First-principles data

Compound, Space group, Case, Functional, Remark, top zone-centre optical mode [cm^-1], experiment
GaAlNAs, "P3m1, trigonal", -, DFT (r2SCAN), "doubtful: differences from other cells or methods may come from unequal k-meshes, smearings or other settings; without LO-TO splitting", 675, -
Ca3CSe, "Pm-3m, cubic", -, PET-OMat-S (machine-learned potential), without LO-TO splitting, 374, -
SrLaGaO4, "I4mm, tetragonal", ε_biax = -1% in the (100) plane, DFT (PBEsol), without LO-TO splitting, 683, "unstrained SrLaGaO4 (alloy, I4/mmm): highest zone-centre phonon = 663.2 cm⁻¹ (300 K, infrared reflectance fit)"
Re2Se3Te, "P-3m1, trigonal", -, PBE+D3(BJ), without LO-TO splitting, 241, -